Simulation summary

[DFT (PBE)] BaSrCrBiSe6 in F-43m: energy of formation = -0.8 eV/atom
[DFT (PBEsol)] MnPSe3, sheet (remark: doubtful: it includes the strain energy of another functional's geometry): energy of formation = -0.2 eV/atom
[DFT (PBEsol)] rock-salt LaTe in Fm-3m: energy of formation = -1.6 eV/atom; vs expt.: formation enthalpy = -279.2 kJ/mol, or -1.447 eV/atom (298 K, Knudsen effusion mass spectrometry)
[DFT (PBE)] PbHgSSe in R3m (remark: doubtful: it includes the strain energy of another functional's geometry): energy of formation = -0.2 eV/atom
[DFT (PBE)] BaSrCuO3 in Imm2: energy of formation = -2.0 eV/atom
[DFT (PBEsol)] MgCu2SnTe4 in I-4 (remark: doubtful: it includes the strain energy of another functional's geometry): energy of formation = -0.3 eV/atom
[PBE+SOC] Ge2SbScTe5 in P3m1 (remark: doubtful: it includes the strain energy of another functional's geometry): energy of formation = -0.4 eV/atom
[PET-OMat-S (machine-learned potential)] ZrWN2 in P-6m2: energy of formation = -0.9 eV/atom
[DFT (PBE)] SnSiO4 in P-6m2 (remark: doubtful): energy of formation = -2.0 eV/atom
[PET-OMAD-S (machine-learned potential)] Sc8AlBN10 in R-3m: energy of formation = -1.6 eV/atom
[DFT (PBE)] NaCo5O3F5 in Cm (remark: not the ground state): energy of formation = -1.3 eV/atom
[SCAN] Nb4Se3 in R-3m (remark: doubtful: it includes the strain energy of another functional's geometry): energy of formation = -0.3 eV/atom
[DFT (PBE)] La2MnAlO6 in R-3: energy of formation = -2.9 eV/atom
[r2SCAN meta-GGA] Y3TiO6 in P-62m: energy of formation = -3.5 eV/atom
[DFT (PBEsol)] Li2NbOsO6 in R-3: energy of formation = -2.0 eV/atom
[r2SCAN+rVV10] CdF2 (cadmium fluoride) in P42/mnm (remark: doubtful: it includes the strain energy of another functional's geometry): energy of formation = -2.5 eV/atom; vs expt.: CdF2 (Fm-3m): formation enthalpy = -700 kJ/mol, or -2.42 eV/atom (298 K, thermochemical tables)
[PET-MAD-S 1.6 (machine-learned potential)] Ti3Nb3Ga2 in Pmm2: energy of formation = -0.3 eV/atom
[PET-MAD-S 1.6 (machine-learned potential)] InAlB2P4 in R3m: energy of formation = -0.1 eV/atom
[r2SCAN+rVV10] HfTlAlP2 in P-4m2 (remark: doubtful: it includes the strain energy of another functional's geometry): energy of formation = -0.3 eV/atom
[SevenNet-0 (machine-learned potential)] PbTi2NbO6 in R32: energy of formation = -2.3 eV/atom
[DFT (PBE)] IrAg2CuAl2 in P-4m2 (remark: doubtful: it includes the strain energy of another functional's geometry): energy of formation = -0.1 eV/atom
[MACE-MPA-0 (machine-learned potential)] Hf3NbO8 in Pmm2: energy of formation = -3.4 eV/atom
[DFT (PBEsol)] TaWC2 in P-3m1: energy of formation = -0.1 eV/atom
[DFT (PBEsol)] PbSn4Te5 in I4/mmm: energy of formation = -0.3 eV/atom
[DFT (PBEsol)] Li2NbAsO6 in R3: energy of formation = -2.1 eV/atom
[PET-OMAD-S (machine-learned potential)] Zn6Se5Te in R3: energy of formation = -0.6 eV/atom
[PET-OMAD-S (machine-learned potential)] Sn4ZnTe5 in I4/mmm: energy of formation = -0.2 eV/atom
[DFT (PBE)] LuFe2B2 in I4/mmm: energy of formation = -0.5 eV/atom
[DFT (PBEsol)] In7AlSb7As in Pm: energy of formation = -0.1 eV/atom
[DFT-LDA] WMoSiN in Pmm2: energy of formation = -0.3 eV/atom
[DFT (PBE)] Ge7C in P3m1 (remark: doubtful: it includes the strain energy of another functional's geometry): energy of formation = 0.4 eV/atom
[MACE-MPA-0 (machine-learned potential)] AuAg9In2 in P4/mmm: energy of formation = 0.0 eV/atom